* Cl2Cs2F4Pt (I4/mmm, tetragonal): hybrid DFT (HSE06) calculated least direct gap 3.46 eV
* La2MnNbO6 (P21/c): DFT (r2SCAN) calculated least direct gap 0.52 eV
* HgPbTe2 (Pnma, orthorhombic): hybrid DFT (HSE06) calculated least direct gap 1.44 eV
* CsTe2V (C2/c, monoclinic): hybrid DFT (HSE06) calculated least direct gap 0.82 eV
* CsS3ScZn (Cmcm, orthorhombic): hybrid DFT (HSE06) calculated least direct gap 3.24 eV
* FLuO (R-3m, rhombohedral): hybrid DFT (HSE06) calculated least direct gap 6.96 eV, density 9.28 g/cm³
* TlYZrS6 (C2/m): r2SCAN+rVV10 calculated least direct gap 1.45 eV
* Cs2I9Ta3 (C2/m, monoclinic): hybrid DFT (HSE06) calculated least direct gap 1.75 eV
* Tl2Cd3PoTe3 (P-3m1): hybrid DFT (HSE06) calculated least direct gap 0.82 eV
* hexagonal K3Bi (P63/mmc): hybrid DFT (HSE06) calculated least direct gap 0.48 eV, density 2.97 g/cm³, energy above competing phases -201 meV/atom; vs observed: density = 2.98 g/cm³ (hexagonal, calculated (X-ray) density)
* wurtzite BN: hybrid DFT (HSE06) calculated least direct gap 10.01 eV, density 3.53 g/cm³, energy above competing phases 59 meV/atom; vs observed: density = 3.47 g/cm³ (wurtzite, calculated from X-ray data); BN (hexagonal layered, P63/mmc): smallest direct gap = 6.36 eV (film, 300 K, photocurrent excitation spectroscopy)
* Fe2KO5Sb (R3, rhombohedral): r2SCAN+U calculated least direct gap 2.67 eV
* Ag3O4S (Fm-3m, cubic): r2SCAN+D4 calculated least direct gap 3.08 eV
* O6Sr2WY (P2_1/c, monoclinic): DFT (r2SCAN) calculated least direct gap 0.34 eV
* AgF4Li (C2/m, monoclinic): hybrid DFT (HSE06) calculated least direct gap 3.21 eV
* AlCl7Se (P3, trigonal): hybrid DFT (HSE06) calculated least direct gap 3.51 eV
* Na3Sr3VAs4 (P63mc): DFT (r2SCAN) calculated least direct gap 0.30 eV
* ClHfN (P3m1, trigonal): hybrid DFT (HSE06) calculated least direct gap 4.88 eV; vs observed: ClHfN (R-3m): smallest direct gap = 4.0 eV (powder, optical spectroscopy)
* RbNaIn2Te4 (I422): hybrid DFT (HSE06) calculated least direct gap 1.90 eV
* Fe2MnO4 (R3m, rhombohedral): hybrid DFT (HSE06) calculated least direct gap 2.16 eV, density 4.99 g/cm³, energy above competing phases 32 meV/atom; vs observed: Fe2MnO4 (spinel, Fd-3m): density = 4.87 g/cm³ (X-ray density)
* cubic perovskite CsF3Sr: DFT (PBE) calculated least direct gap 6.26 eV
* Al2O7PbSb2 (R32, rhombohedral): hybrid DFT (HSE06) calculated least direct gap 4.61 eV
* AuNbO4Tl2 (C2/m, monoclinic): hybrid DFT (HSE06) calculated least direct gap 3.03 eV
* FLiO3S (C2/m, monoclinic): hybrid DFT (HSE06) calculated least direct gap 8.18 eV
* AgF4Mn (C2/m, monoclinic): r2SCAN+U+rVV10 calculated least direct gap 1.37 eV
* Ba(OH)2·3H2O (Pm, monoclinic): hybrid DFT (HSE06) calculated least direct gap 6.91 eV
* CaFe2PdO5 (P4/mbm): DFT (r2SCAN) calculated least direct gap 1.09 eV
* AcNbO4 (Cmc21): hybrid DFT (HSE06) calculated least direct gap 4.49 eV, density 7.52 g/cm³, energy above competing phases 25 meV/atom
* CuNaSe (P4/nmm, tetragonal): HSEsol calculated least direct gap 1.17 eV, density 4.97 g/cm³, energy above competing phases -19 meV/atom
* AlMnSi (Fdd2, orthorhombic), spin-paired calculation: DFT (r2SCAN) calculated least direct gap 0.90 eV
* CuLuSrTe3 (Cmcm, orthorhombic): hybrid DFT (HSE06) calculated least direct gap 1.55 eV
* AlCoO6W (P312, trigonal): hybrid DFT (HSE06) calculated least direct gap 2.81 eV